DFT results

ordered Sn0.125Si0.875 (Cmm2), neutral Cu interstitial defect, Sn-rich limit, 24-atom supercell by LDA (remark: doubtful: it includes the strain energy of another functional's geometry) => ΔEf 1.30 eV
WSTe (P-3m1), 2D slab, 5 monolayers by LDA (remark: doubtful) => E_vac − E_CBM 4.98 eV
3R-WS2 (R3m) by LDA => volume per atom 17.1 Å^3/atom; vs observed: volume = 17.74 Å³/atom (diffraction)
ScBiSb2Se2Te4, 2D slab by PBE => mean nearest-neighbour distance 2.934 Å, thickness between the outermost atoms 7.316 Å, lattice parameter a 8.432 Å, b 14.61 Å, average distance from Bi to its 6 nearest neighbors 3.063 Å, average distance from Sc to its 6 nearest neighbors 2.916 Å
fluorite-type Al2Cu (Fm-3m), Ag substituting for Cu, 1 in 8 by PBE => N(E) within ~0.4 eV of EF 0.274 states/eV per atom
W (Im-3m), (110)-oriented surface, 4.5 Å thick by r2SCAN => work function Φ 4.64 eV; vs observed: work function = 5.14 eV ((110) face, approximate effective value, recrystallized wire, surface ionization of Na)
ordered Sn0.25Ge0.25Si0.5O2 (Cmm2), H substitutional on O (next to 1 Ge, 1 Si and 1 Sn), 6.25% H substitution by PBEsol+D3 (remark: doubtful) => net magnetic moment of the simulation cell (spin only) 0.103 μB, largest atomic spin magnetic moment 0.025 μB
TiNbGe4 (F222) by PBEsol => N(E) within ~0.2 eV of EF 0.351 states/eV per atom
Ga3AlN2P2 (Cm) by PBEsol (remark: doubtful: the gap is so narrow that the bands may be inverted) => average electron effective mass 0.13 m_0
LiIr3 (Imm2), Pd substitutional on Ir (next to 8 Ir and 4 Li), 3.7% Pd substitution by PBEsol => N(E) within ~0.4 eV of EF 0.689 states/eV per atom
SnGe3Hf2N8 (Pm) by PBE (remark: doubtful) => hole eff. mass (directional harmonic avg.) 2.258 m_0
RuCoSi2 (P21), (100) surface, 4.6 Å film by PBEsol => mean nearest-neighbour distance 2.310 Å, slab thickness between the outermost nuclei 3.334 Å, minimum nearest-neighbour distance 2.300 Å
HfO2 (Pca21) by revPBE (remark: doubtful: it includes the strain energy of another functional's geometry) => enthalpy of formation -3.26 eV per atom; vs observed: HfO2 (phase not stated): formation enthalpy = -1113 kJ/mol (298 K)
ordered SnS0.5Te0.5 (Cm), (010)-oriented surface, 4.3 Å thick by HSE06@PBE => calculated band gap 1.59 eV
InGa2As3 (Cmc21) by PBEsol => enthalpy of formation -0.25 eV per atom
Ni6CuAu5 (Pmm2) by PBE => N(E) within ~0.4 eV of EF 0.988 states/eV per atom, largest atomic spin magnetic moment 0.422 μB